Calculated properties

At the DFT-PBEsol level, In4GaAs2Sb3 (space group Cm) shows an E_f of -0.11 eV per atom.
According to DFT (LDA), 2H-WS2 has an E_f of -1.08 eV per atom. In experiments on it, the formation enthalpy is -62 kcal/mol (298 K).
According to DFT-PBE, Hf2Ti3N5 (space group Immm) (remark: doubtful: it includes the strain energy of another functional's geometry) has an E_f of -1.89 eV per atom.
At the DFT-PBE level, monoclinic ordered Al0.5In1.5GaTe2S2 (space group Pm, #6) shows an E_f of -0.37 eV per atom.
At the MACE-MPA-0+D3(BJ) (machine-learned potential) level, orthorhombic SiP (space group Cmc21) shows an E_f of -0.15 eV per atom. As measured, SiP (Cmc21) has a formation enthalpy of -61.9 kJ/mol, or -0.321 eV/atom (298 K).
According to DFT-PBE, monoclinic ordered In0.6Al0.2Ga0.2As0.2Sb0.8 (space group Cm, #8) has an E_f of -0.15 eV per atom.
At the DFT-PBE level, vacancy-ordered double perovskite Cs2SnCl6 (space group Fm-3m, #225) shows an E_f of -1.56 eV per atom.
According to DFT-PBEsol, rhombohedral NaTaO3 (space group R3c, #161) has an E_f of -2.73 eV per atom. In the lab, NaTaO3 (orthorhombic perovskite, Pnma) shows a formation enthalpy of -1378 kJ/mol, or -2.856 eV/atom (powder, 298 K, oxide melt solution calorimetry with thermochemical cycle).